Simulation summary

Formula, Space group, System, Theory, Remark, Result, lab value
AuPb2Sn2, Ccc2, +2% biaxial strain in the (001) plane, MACE-MPA-0 (machine-learned potential), -, volume 29 Å³ per atom, -
wurtzite GaAs, P63mc, -, MACE-MPA-0 (machine-learned potential), -, volume 24 Å³ per atom, GaAs (F-43m): volume 22.59 Å³/atom (diffraction)
NbTi2W3N6, P3m1, -, LDA (VWN), -, density of states within about 0.4 eV of the Fermi level 0.409 states/eV per atom, -
Ti2NbN3, C2/m, -, DFT-PBE, -, density of states within about 0.4 eV of the Fermi level 0.447 states/eV per atom; energy relative to the C2/m order with 50% unlike pairs -3.791 meV/atom, -
ZnSn2GeO4, Cm, +1.2% biaxial strain in the (100) plane, rSCAN, -, calculated smallest direct gap 2.062 eV, -
zinc-blende NbN, -, -, PET-OMAD-S (machine-learned potential), -, formation energy -0.9 eV per atom, NbN (phase not stated): formation enthalpy -237.7 kJ/mol (298 K)
InBiSTe2, -, atomically thin sheet, rSCAN, -, calculated smallest direct gap 1.248 eV, -
magnetite (Fe3O4), Fd-3m, at 8 GPa, DFT-PBE, -, density of states within about 0.4 eV of the Fermi level 0.443 states/eV per atom; spin polarisation near the Fermi level -70.45 %; largest spin moment on one atom 3.308 μB, "Fe3O4 (Fd-3m) at ambient pressure: ordered moment 3.6 μB (single crystal, for Fe, 298 K, B (octahedral) site, possibly 1.2% Ti, room temperature uncertain)"
Fe3Si, Fm-3m, -, vdW-DF2, doubtful: it includes the strain energy of another functional's geometry, formation energy 0.0 eV per atom, formation enthalpy -0.243 eV/atom (298 K)
hexagonal CdTe, -, -, Stillinger-Weber (force field), without LO-TO splitting, highest zone-center phonon frequency 204 cm⁻¹, CdTe (F-43m): highest zone-centre phonon 141 cm⁻¹ (Raman scattering)
ordered Zr0.5Ti0.5SSe, P3m1, -, PBE+D3(BJ)-ATM, -, elastic constant C44 14.17 GPa; Poisson's ratio (Hill average) 0.211, -
TaVN2, P4/mmm, -, DFT-PBEsol, -, volume 10 Å³ per atom, -
WAsI, P-6m2, -, DFT-PBE, -, density of states within about 0.2 eV of the Fermi level 0.759 states/eV per atom, -
MoSeTe, P-6m2, +0.5% biaxial strain in the (0001) plane, PBE+D3(BJ), -, mean electron effective mass 0.71 electron masses, -
InGaPAs, P3m1, +1.2% biaxial strain in the (0001) plane, GFN1-xTB (tight binding), -, volume 25 Å³ per atom, -
Sn2Si3CGe4, R3m, +1.5% biaxial strain in the (0001) plane, DFT-PBEsol, -, volume 22 Å³ per atom, -
TlI, F-43m, -, DFT-r2SCAN, -, mean electron effective mass 0.66 electron masses, -
ordered NiGe0.5Si0.5, Pmm2, +2.4% uniaxial strain along [001], DFT-PBEsol, -, volume 12 Å³ per atom, -
rhombohedral graphite (C), R-3m, -, rev-vdW-DF2, -, lowest optical phonon at the zone centre (negative if imaginary) 854.8 cm⁻¹, -
CaF2, Fm-3m, -1% biaxial strain in the (001) plane, DFT-PBEsol, -, mean electronic relative permittivity 2.291; long-wavelength refractive index (mean over directions) 1.514; birefringence (extraordinary less ordinary index) 0.007, "CaF2 (Fm-3m): size of the birefringence 0.0025 (evaporated film, from columnar microstructure, optic axis normal to film); unstrained CaF2 (Fm-3m): refractive index 1.43 (mean index); unstrained CaF2 (fluorite, Fm-3m): electronic permittivity 2.06 (at optical frequencies)"
YGaN2, P3m1, +2.4% biaxial strain in the (0001) plane, LDA (VWN), doubtful: it includes the strain energy of another functional's geometry, energy relative to the unstrained cell 13.56 meV/atom, -
La5YO9, P3m1, -0.75% biaxial strain in the (11-20) plane, DFT-PBE, -, calculated smallest direct gap 3.900 eV, -
CoAgAlSb, Pmn2_1, -, PET-OMat-S (machine-learned potential), -, volume 17 Å³ per atom, -
ordered W0.5Mo0.5SSe, P-6m2, -, GFN1-xTB (tight binding), without LO-TO splitting, highest zone-center phonon frequency 436 cm⁻¹, -